Simulation summary

compound; symmetry; case; lab value; theory; result
NbZr₂O₆; I4/mmm, tetragonal; -; -; SevenNet-0 (machine-learned potential); "Voigt–Reuss–Hill shear modulus 80.45 GPa; VRH-averaged elastic modulus E 214.1 GPa; c11 317.4 GPa; c12 206.8 GPa; c13 113.3 GPa; c33 393.6 GPa"
magnesium germanium nitride; R3m, rhombohedral; -0.75% biaxial strain in the (0001) plane; MgGeN2 (Pna21): band gap 4.28 eV (film, optical transmittance); HSE06@PBE; calculated minimum direct band gap 1.567 eV